compound & symmetry & case & functional & computed band gap [eV] & experiment \\
\hline
Si3C2Ge & Cm & (010) surface, 6.2 Å film & DFT-PBEsol & 0.0 & - \\
PdTi & - & (010)-oriented slab, about 11 Å thick (on the ordered crystal's own axes) & DFT-HSE06 & 0.0 & - \\
monoclinic InSeF & No. 12 & two-dimensional crystal, 1 layer & HSE06+D3 & 2.9 & - \\
cubic AlLiRb2H6(110) & No. 225 & 11.3 Å film & r2SCAN+D4+SOC & 2.8 & - \\
Sr2Cu6As5 & I4/mmm & (101) surface, 8.2 Å film & r2SCAN+rVV10+SOC & 0.0 & - \\
rhombohedral MoGeO2(11-20) & No. 166 & 4.2 Å film & DFT-HSE06 & 0.0 & - \\
hexagonal SnCuCa(10-10) & No. 189 & 6.4 Å film & DFT-HSE06 & 0.0 & - \\
Ti2W2CN & I-4m2 & (100) surface, 6.3 Å film & vdW-DF & 0.0 & - \\
Al2MgB6 & - & (10-10)-oriented slab, about 14 Å thick ({11-20} on the underlying hexagonal axes) & DFT-HSE06 & 0.0 & - \\
monoclinic Sn3Sr2O8(110) & No. 12 & 11.1 Å film & DFT-HSE06 & 3.6 & - \\
K2PdNiH6 & P-3m1 & (11-20) surface, 5.6 Å film & DFT-PBEsol & 0.2 & - \\
tetragonal VLaO4(001) & No. 88 & 14.8 Å film & HISS & 5.3 & bulk VLaO4 (monoclinic monazite, P21/c): band gap 3.4 eV (powder, 300 K, diffuse reflectance) \\